Q: What does DFT-r2SCAN give for RePaO₆ (space group R3̄)?
A: The volume is 15 Å³ per atom.

Task: estimate the r2SCAN+rVV10 result for Pb₂BO₃Br (space group P321).
Answer: volume 20 Å³ per atom

Q: What does r2SCAN+D4 give for silver bismuth selenide (space group Fdd2)?
A: The volume is 25 Å³ per atom.
As measured, AgBiSe2 (R-3m) has a volume of 24.77 Å³/atom (diffraction).

Task: estimate the DFT-r2SCAN result for Zn₄AgCu (space group F4̄3m).
Answer: volume 14 Å³ per atom

Task: estimate the DFT-r2SCAN result for GaNaOSe (space group R3m).
Answer: volume 23 Å³ per atom

Q: What does r2SCAN+rVV10 give for Ga₂Ca₃N₄ (space group C2/c)?
A: The volume is 14 Å³ per atom.

Q: What does DFT-PBEsol give for Sr7NiGe (space group P-6m2)?
A: The volume is 43 Å³ per atom.

Q: What does DFT-r2SCAN give for K₂NbO₄H (space group Cm)?
A: The volume is 14 Å³ per atom.

Task: estimate the DFT-r2SCAN result for LiGeBO4 (space group I-4).
Answer: volume 10 Å³ per atom
Experiment gives it a volume of 9.99 Å³/atom (diffraction).

Task: estimate the r2SCAN+rVV10 result for Cs2LiSbS4 (space group I-42m).
Answer: volume 30 Å³ per atom

Task: estimate the r2SCAN+rVV10 result for Lu₂SbO₂ (space group I4/mmm).
Answer: volume 18 Å³ per atom

Q: What does DFT-r2SCAN give for CuNiFeGe (space group Pmmm)?
A: The volume is 12 Å³ per atom.

Q: What does DFT-r2SCAN give for Au₂Pt (space group I4/mmm)?
A: The volume is 17 Å³ per atom.

Q: What does r2SCAN+rVV10 give for Hg2BOF3 (space group Cm)?
A: The volume is 17 Å³ per atom.

Q: What does DFT-r2SCAN give for Li2PdH3 (space group Immm)?
A: The volume is 9 Å³ per atom.

Q: What does DFT-PBEsol give for LaCu3BeSi (space group P-6m2)?
A: The volume is 15 Å³ per atom.